Simulation summary

Crystal	Space group	Case	Theory	Remark	Result	observed
Ba2TiSnO6	Fm-3m, cubic	6 GPa	DFT-r2SCAN	-	cell length a 8.043 angstrom; ρ_calc 6.857 g/cm3; average nearest-neighbor distance 2.149 angstrom; min. Ba–1NN distance 2.844 angstrom; longest Ba–X distance (X = first-shell neighbor) 2.844 angstrom; relative change in volume ΔV/V0 -3.238 %	-
TiWZn6	P4/mmm, tetragonal	+3% biaxial strain parallel to (001)	DFT (LDA)	-	calculated band gap Eg 0.00 eV	-
antimony tritelluride	-	2D form	PBE+D4	-	valence band maximum below the vacuum level 4.91 eV	-
potassium niobium oxide	P4mm, tetragonal	+2.4% axial strain along [100] at fixed cross-section	GW (G0W0 from LDA)	-	calculated lowest direct band-gap energy E_dir 3.616 eV	-
Y2SiGeO7	Cm, monoclinic	-2% [010] uniaxial strain	HSEsol	-	calculated band gap Eg 6.16 eV	-
iron	I4/mmm, tetragonal	+1.6% axial strain along [100] at fixed cross-section	SevenNet-0 (machine-learned potential)	doubtful	strain energy 1.379 meV per atom; σ_uniaxial (tensile > 0) 2.489 GPa	-
ordered Hf0.5Ti0.5Se2	P-3m1, trigonal	-	PBE+D3(BJ)	-	ρ_calc 6.707 g/cm3; average nearest-neighbor distance 2.608 angstrom; cell length a 3.609 angstrom; unit cell dimension c 11.90 angstrom; mean bond length between the Se site and its 3 nearest neighbours 2.608 angstrom	-
LaMnZn2	P4/mmm, tetragonal	-3% [100] uniaxial strain	DFT-PBEsol	-	magnetization M 0.79 μ_B/atom	-
Co3Pt2Ni2	I4/mmm, tetragonal	-	DFT-PBEsol	-	magnetization M 1.02 μ_B/atom	-
ordered Ge0.625Si0.375	Pmm2, orthorhombic	-	PET-MAD-S 1.6 (machine-learned potential)	-	heat of formation 0.01 eV atom⁻¹	-
CsCaBr3	P63/mmc	-	DFT-PBEsol	-	heat of formation -2.10 eV atom⁻¹	-
cubic Laves phase ZrV2	-	+2.4% biaxial strain parallel to (001)	AM05	-	atomic volume 16.3 A^3/atom	unstrained ZrV2 (Fd-3m): volume = 17.09 Å³/atom (diffraction)
perovskite magnesium metagermanate	Pnma, orthorhombic	+3% [001] uniaxial strain	mBJ	-	calculated lowest direct band-gap energy E_dir 4.437 eV	unstrained MgGeO3 (Pbca): optical gap = 5.68 eV (polycrystal, 295 K, diffuse reflectance)
ZrMoCS	P-6m2	P-6m2 order with 0% unlike pairs	DFT-PBEsol	-	electronic density of states near the Fermi level (within about 0.4 eV) 0.526 states/eV per atom; ΔE relative to the P-6m2 ordered structure (100% unlike pairs) 40.27 meV per atom	-
36R-zinc(II) sulfide	-	-	DFT-r2SCAN	-	cell length a 3.808 angstrom; unit cell dimension c 112.0 angstrom; ρ_calc 4.142 g/cm3; average nearest-neighbor distance 2.332 angstrom; minimum distance from Zn to any other atom 2.330 angstrom	ZnS (wurtzite, P63mc): density = 4 g/cm³ (specific gravity)
MoS2	-	sheet	Stillinger-Weber (force field)	-	mean 2D Young's modulus 97.71 N/m	-